Q: What does r2SCAN give for Pb2Cd2S3Se [P4/mmm, no. 123]?
A: The cell volume per atom is 24.3 A^3/atom.

Q: What does PET-OMat-S (machine-learned potential) give for Hf2OsSi2 [C2/m, no. 12] (remark: without LO-TO splitting)?
A: The ω_max(Γ) is 448 cm-1.

Q: What does r2SCAN give for Pt2Ge3Se5 [R-3m]?
A: The formation energy per atom is -0.07 eV/atom.

Q: What does r2SCAN give for CuSn2As3 [Cc, no. 9]?
A: The calculated band-gap energy is 0.00 eV.

Task: estimate the PBEsol result for TiCoNi2 [P4/mmm, no. 123] ((001) plane strained biaxially by -2%).
Answer: net magnetic moment μ 0.18 Bohr magnetons per atom

Q: What does LDA (VWN) give for CaZr4N5 [I4/m, no. 87]?
A: The DOS within ~0.2 eV of EF is 0.263 states/eV per atom.

Q: What does LDA give for HgSnZn2Te4 [C2/m, no. 12] (remark: doubtful: it includes the strain energy of another functional's geometry)?
A: The formation energy per atom is -0.17 eV/atom.

Task: estimate the HSE06 result for KBaP [F-43m, no. 216] ((110) plane strained biaxially by -2.4%).
Answer: calculated band-gap energy 1.82 eV

Task: estimate the r2SCAN+rVV10 result for Sn5Si2C7 [R3m, no. 160].
Answer: cell volume per atom 14.3 A^3/atom

Q: What does PBEsol give for MgPtNiIn [F-43m, no. 216] (at 6 gigapascals)?
A: The cell volume per atom is 14.8 A^3/atom.

Q: What does PBEsol+D3 give for Ga2AlSb3 [Cm, no. 8] (remark: doubtful: the gap is so narrow that the bands may be inverted)?
A: The electron effective mass is 0.02 m₀.

Task: estimate the PET-OMAD-S (machine-learned potential) result for GeSiO4 [P-421m, no. 113] ((001) plane strained biaxially by -0.8%).
Answer: cell volume per atom 8.5 A^3/atom

Task: estimate the PBEsol result for KLaZrSnO6 [I-4, no. 82] (under biaxial strain of +2% in the (110) plane, other dimensions fixed).
Answer: calculated smallest direct gap 3.471 eV

Q: What does HSE06 give for NaErTe2 [R-3m]?
A: The net magnetic moment μ is 0.70 Bohr magnetons per atom.

Task: estimate the PBEsol result for IrGe [Pnma, no. 62].
Answer: formation energy per atom -0.34 eV/atom
In the lab, it shows a formation enthalpy of -66.21 kJ/mol (direct synthesis calorimetry).

Task: estimate the SOGGA result for SnWMoS6 [P3m1, no. 156] (remark: doubtful: it includes the strain energy of another functional's geometry).
Answer: formation energy per atom -0.48 eV/atom